DFT results

RbCuRhCl<sub>6</sub> (C2) was studied in r2SCAN+rVV10 shifted to the HSE06 gap, where its principal index of refraction at λ = 589 nm with vibration direction 14° from c equals 1.85, its refractive index n at 17° from [100] (λ = 589 nm) equals 2.03 and its refractive index for 589 nm light polarised parallel to the b-axis equals 2.05. Within r2SCAN shifted to the HSE06 gap, TlVO(SO<sub>4</sub>)<sub>2</sub> (P2<sub>1</sub>2<sub>1</sub>2<sub>1</sub>) is found to have a refractive index at 589 nm for light polarized along a of 2.06, a refractive index for 589 nm light polarised parallel to the b-axis of 1.90 and a real part of the refractive index for E ∥ c at 589 nm of 1.98. Within r2SCAN+rVV10 shifted to the HSE06 gap, C<sub>12</sub>H<sub>14</sub>N<sub>2</sub>O<sub>6</sub>S (C2/c) is found to have a refractive index n at 16° from [100] (λ = 589 nm) of 1.53, a principal index of refraction at λ = 589 nm with vibration direction 36° from c of 1.80 and a refractive index for 589 nm light polarised parallel to the b-axis of 1.82. Within r2SCAN+rVV10 shifted to the HSE06 gap, Sr<sub>2</sub>TeI<sub>2</sub> (P-3m1) is found to have a n<sub>o</sub>(589 nm) of 2.13 and a real part of the refractive index for E ∥ c at 589 nm of 2.11. Rb<sub>2</sub>La<sub>2</sub>CeO<sub>6</sub> (C2/m) was studied in r2SCAN shifted to the HSE06 gap, where its RI (λ = 589 nm, ⊥ ab plane) equals 1.74, its refractive index for 589 nm light polarised parallel to the b-axis equals 1.89 and its refractive index at 589 nm for light polarized along a equals 1.89. C<sub>2</sub>H<sub>7</sub>N<sub>4</sub>O<sub>5</sub>PZn (P2<sub>1</sub>/c) was studied in r2SCAN+rVV10 shifted to the HSE06 gap, where its principal index of refraction at λ = 589 nm with vibration direction 40° from c equals 1.63, its refractive index for 589 nm light polarised parallel to the b-axis equals 1.67 and its refractive index n at 33° from [100] (λ = 589 nm) equals 1.75. Y<sub>2</sub>ZnTe<sub>4</sub> (Pnma) was studied in r2SCAN+rVV10 shifted to the HSE06 gap, where its refractive index at 589 nm for light polarized along a equals 3.24, its refractive index for 589 nm light polarised parallel to the b-axis equals 3.29 and its real part of the refractive index for E ∥ c at 589 nm equals 3.25. O1-NiO<sub>2</sub> was studied in r2SCAN+U+rVV10 shifted to the HSE06 gap, where its n<sub>o</sub>(589 nm) equals 3.63 and its real part of the refractive index for E ∥ c at 589 nm equals 2.81. Na<sub>2</sub>Co(SeO<sub>4</sub>)<sub>2</sub> (P-1) was studied in r2SCAN+U shifted to the HSE06 gap, where its principal index of refraction at λ = 589 nm with vibration direction 32° from c equals 1.65, its refractive index n at 48° from [100] (λ = 589 nm) equals 1.72 and its index of refraction at 36° to the b-axis for a wavelength of 589 nm equals 1.76. Within r2SCAN+rVV10 shifted to the HSE06 gap, InPaBr<sub>6</sub> (C2/m) is found to have a refractive index for 589 nm light polarised parallel to the b-axis of 2.05, a refractive index approximately perpendicular to (001) at a wavelength of 589 nm of 2.20 and a refractive index n at 4° from [100] (λ = 589 nm) of 2.30. Within r2SCAN shifted to the HSE06 gap + SOC, Sr3Po2Se (P-3m1) is found to have a n<sub>o</sub>(589 nm) of 2.90 and a real part of the refractive index for E ∥ c at 589 nm of 2.95. Within r2SCAN shifted to the HSE06 gap, AlAsO<sub>4</sub> (Cmcm) is found to have a refractive index at 589 nm for light polarized along a of 1.77, a refractive index for 589 nm light polarised parallel to the b-axis of 1.77 and a real part of the refractive index for E ∥ c at 589 nm of 1.79. In the lab, AlAsO4 (P3121) shows a refractive index of 1.591 (at 589 nm, in the basal plane). In the lab, AlAsO4 (alloy, P42/mnm) shows a refractive index of 1.95 (at 589 nm, along c).